rhombohedral BiCuPI [R3m, rhombohedral] by PBEsol => average volume per atom 25.0 Å³/atom
monoclinic potassium tetrachloroferrate(III) (KFeCl$_{4}$) [P2$_{1}$/c, monoclinic], ferromagnetic (010) sheets with alternating magnetization by PBEsol => average volume per atom 28.7 Å³/atom [lab value: KFeCl4 (P21): volume = 29.37 Å³/atom (293 K, diffraction)]
Ag2GaAlO4 [P-6m2], +0.8% biaxial strain in the (10-10) plane by PBE => average volume per atom 12.1 Å³/atom
orthorhombic Ti$_{2}$HfPb$_{3}$O$_{9}$ [Cmmm, orthorhombic], at p = 8 GPa by r2SCAN => average volume per atom 12.3 Å³/atom